Calculated properties

compound, space group, system, functional, result, measured
rhombohedral Gd1 Se1 Te1 Tl1, R3m, -, MACE-MPA-0 (machine-learned potential), elastic constant C44 18.59 GPa; Poisson's ratio νH in the Hill approximation 0.249; polycrystalline longitudinal sound velocity 2.748 km/s; transverse sound velocity vt of the polycrystalline aggregate 1.588 km/s; elastic Debye temperature θD 163.3 K, -
tetragonal Cs1 Nb2 O7 Tl1, P4/mmm, -, MACE-MPA-0 (machine-learned potential), elastic constant C44 5.85 GPa, -
cubic Au, Fm-3m, -, DFT-PBE, elastic constant C44 39.45 GPa; Poisson's ratio νH in the Hill approximation 0.420; polycrystalline longitudinal sound velocity 3.103 km/s; transverse sound velocity vt of the polycrystalline aggregate 1.149 km/s; elastic Debye temperature θD 147.6 K, "C44 43.6 GPa (fcc, single crystal), Poisson's ratio 0.42, longitudinal speed of sound 3280 m/s, transverse speed of sound 1200 m/s (293 K, hard-drawn), Debye temperature 165 K (fcc)"
trigonal Mg1 Pb1 S1 Se1, P3m1, -, PET-MAD-S 1.6 (machine-learned potential), elastic constant C44 33.90 GPa; Poisson's ratio νH in the Hill approximation 0.259; polycrystalline longitudinal sound velocity 4.014 km/s; transverse sound velocity vt of the polycrystalline aggregate 2.289 km/s; elastic Debye temperature θD 263.8 K, -
InGaAlSb3, P3m1, -, PET-OMat-S (machine-learned potential), elastic constant C44 20.46 GPa; Poisson's ratio νH in the Hill approximation 0.274; empirically estimated Vickers hardness 3.402 GPa; polycrystalline longitudinal sound velocity 3.822 km/s; transverse sound velocity vt of the polycrystalline aggregate 2.133 km/s; elastic Debye temperature θD 222.2 K, -
tetragonal Ga1 N3 Sc2, I4/mmm, -, PET-MAD-S 1.6 (machine-learned potential), elastic constant C44 162.1 GPa, -
tetragonal O8 Si1 Ti1 Zr2, I-4, -, SevenNet-0 (machine-learned potential), elastic constant C44 38.79 GPa; Poisson's ratio νH in the Hill approximation 0.388; polycrystalline longitudinal sound velocity 7.188 km/s; transverse sound velocity vt of the polycrystalline aggregate 3.076 km/s; elastic Debye temperature θD 471.2 K, -
CuPt-ordered InP0.5As0.5, R3m, -, GFN1-xTB (tight binding), elastic constant C44 16.90 GPa; Poisson's ratio νH in the Hill approximation 0.354; empirically estimated Vickers hardness 2.937 GPa; polycrystalline longitudinal sound velocity 4.104 km/s; transverse sound velocity vt of the polycrystalline aggregate 1.950 km/s; elastic Debye temperature θD 217.1 K, -
rhombohedral Al2 C3 Nb5, R-3m, -, SevenNet-l3i5 (machine-learned potential), elastic constant C44 80.88 GPa; Poisson's ratio νH in the Hill approximation 0.313; polycrystalline longitudinal sound velocity 6.667 km/s; transverse sound velocity vt of the polycrystalline aggregate 3.481 km/s; elastic Debye temperature θD 479.5 K, -
tetragonal Al2 Co1 Ru1, P4/mmm, -, MACE-MPA-0 (machine-learned potential), elastic constant C44 117.2 GPa; Poisson's ratio νH in the Hill approximation 0.240; polycrystalline longitudinal sound velocity 6.954 km/s; transverse sound velocity vt of the polycrystalline aggregate 4.067 km/s; elastic Debye temperature θD 576.0 K, -
Ba2ZrSnO6, P4/mmm, on the lattice of Pb2ZrSnO6, SevenNet-l3i5 (machine-learned potential), elastic constant C44 89.59 GPa, -
AgCuCl2, P4/mmm, -, SevenNet-l3i5 (machine-learned potential), elastic constant C44 8.31 GPa; Poisson's ratio νH in the Hill approximation 0.436; polycrystalline longitudinal sound velocity 3.469 km/s; transverse sound velocity vt of the polycrystalline aggregate 1.171 km/s; elastic Debye temperature θD 146.4 K, -